DFT results

We ran r2SCAN+rVV10 on monoclinic Zn₂Ni₄Zr₃ (C2/m) and found that its energy of formation is -0.35 eV per atom. When monoclinic C₄MnNTe₅ (C2/c) is calculated with rVV10 (remark: doubtful: differences from other cells or methods may come from unequal k-meshes, smearings or other settings), the largest spin moment on one atom is 0.969 μB. When Zn3SeTe2 (I-4m2) is calculated with LDA, the energy of formation is -0.34 eV per atom. We ran HSE on monoclinic Zr₃HfSn₄S₁₂ (Pm) and found that its volume is 25.2 Å³ per atom. We ran MS2 on cubic NiTa (Pm3̄m) (remark: doubtful) and found that its mean Fermi velocity is 3.429 10⁵ m/s. We ran r2SCAN+D3(BJ) on monoclinic Bi₂Sb₂Te₃S₃ (Pm) (remark: doubtful: the gap is so narrow that the bands may be inverted) and found that its mean electron mass is 0.16 electron masses. We ran GGA-PBEsol on Na2TlInBr4 (P-1) and found that its volume is 31.0 Å³ per atom. We ran r²SCAN on trigonal Ba₂CN₂H₂ (P3̄m1) and found that its mean electron mass is 1.01 electron masses. We ran LDA on rhombohedral BiLi (R3̄m) and found that its energy of formation is -0.38 eV per atom. We ran SCAN on orthorhombic Sc₃LaO₆ (Imm2) (remark: doubtful: it includes the strain energy of another functional's geometry) and found that its energy of formation is -3.82 eV per atom. We ran r2SCAN-L on trigonal In₂Au₃ (P3̄m1) and found that its energy of formation is -0.18 eV per atom. When cubic NbMnBa₂O₆ (Fm3̄m) (spins alternating (111) planes) is calculated with r2SCAN+rVV10 (remark: doubtful: it includes the strain energy of another functional's geometry), the energy relative to the ferromagnetic start is 180.5 meV per Mn atom. When cubic CuAl₂O₄ (copper aluminate) (Fd3̄m) (+1% uniaxial strain along [111]) is calculated with GGA-PBEsol, the volume is 9.5 Å³ per atom. Experiment gives unstrained CuAl2O4 (Fd-3m) a volume of 9.33 Å³/atom (diffraction). When trigonal ordered ZnSe₀.₅Te₀.₅ (P3m1) is calculated with r²SCAN, the volume is 25.6 Å³ per atom. When orthorhombic Sn₂CoCu₄Ag (Pmm2) (-1% biaxial strain in the (010) plane) is calculated with GGA-PBEsol (remark: doubtful), the net moment is 0.07 μB per atom. We ran mBEEF on trigonal Pt₂SnSSe₅ (P3m1) (remark: doubtful: it includes the strain energy of another functional's geometry) and found that its energy of formation is -0.34 eV per atom. We ran HSE on ZrIrAl (P-62m) (on the lattice of ZrIrSn) and found that its calculated band gap is 0.00 eV. We ran PET-OMAD-S (machine-learned potential) on Ta2Nb2MoP5 (P-6m2) (P-6m2 order with 7% unlike pairs) and found that its volume is 15.2 Å³ per atom. When cubic ZnAl₃Au₂ (Pn3̄m) is calculated with HSE12s, the bulk modulus is 105 GPa. We ran r²SCAN on orthorhombic GaMnZr₂Hf₃Sb₂ (Amm2) (spins ferromagnetic) and found that its density of states within about 0.4 eV of the Fermi level is 0.495 states/eV per atom, its spin polarisation near the Fermi level is 9.35 % and its largest spin moment on one atom is 4.207 μB. We ran GGA-PBEsol on HfWN2 (P-6) (+0.8% biaxial strain in the (10-10) plane) and found that its volume is 11.5 Å³ per atom. We ran PBEsol+DMFT on orthorhombic Co₂Ge (dicobalt germanide) (Pnma) (+1.6% uniaxial strain along [010], other dimensions held) and found that its calculated band gap is 0.00 eV. In the lab, unstrained Co2Ge (hexagonal, P63/mmc) shows a band gap of 0 eV (metallic, no gap). When SrScS2 (R-3m) is calculated with GGA-PBEsol, the lowest optical phonon at the zone centre (negative if imaginary) is 146.9 cm⁻¹. When monoclinic Ga₄Y₅ (C2/m) is calculated with r²SCAN, the volume is 24.8 Å³ per atom. We ran GGA-PBEsol on monoclinic Ir₂MnPr₂ (C2/m) and found that its net moment is 0.79 μB per atom. We ran HSE on tetragonal ordered Mg₀.₆Hg₀.₄Se (I4̄m2) (+0.75% biaxial strain in the (001) plane) and found that its strain normal to the (001) plane is -1.086 %. We ran SevenNet-0 (machine-learned potential) on BaCa3O4 (Cmmm) (at 1.5 GPa) and found that its volume is 15.9 Å³ per atom. We ran GGA-PBEsol on filled skutterudite Fe₄CaSb₁₂ (spins ferromagnetic) and found that its density of states within about 0.4 eV of the Fermi level is 0.719 states/eV per atom, its spin polarisation near the Fermi level is -43.47 % and its largest spin moment on one atom is 0.528 μB. We ran HSEsol on ZnInAsSe (R3m) and found that its calculated smallest direct gap is 0.850 eV and its median energy of the optical transitions is 4.761 eV. When orthorhombic CN₆O (Pnma) (+2.25% biaxial strain in the (001) plane) is calculated with r2SCAN0, the calculated band gap is 5.85 eV. We ran MACE-MPA-0 (machine-learned potential) on rhombohedral V₂Ti₂C₃ (R3m) and found that its elastic constant C44 is 6.47 GPa and its Poisson's ratio (Hill average) is 0.411. We ran r²SCAN on SnGe2SeTe2 (Cm) (+1.5% uniaxial strain along [010], other dimensions held) (remark: doubtful) and found that its longest distance from Ge to its first shell of neighbours is 3.555 Å.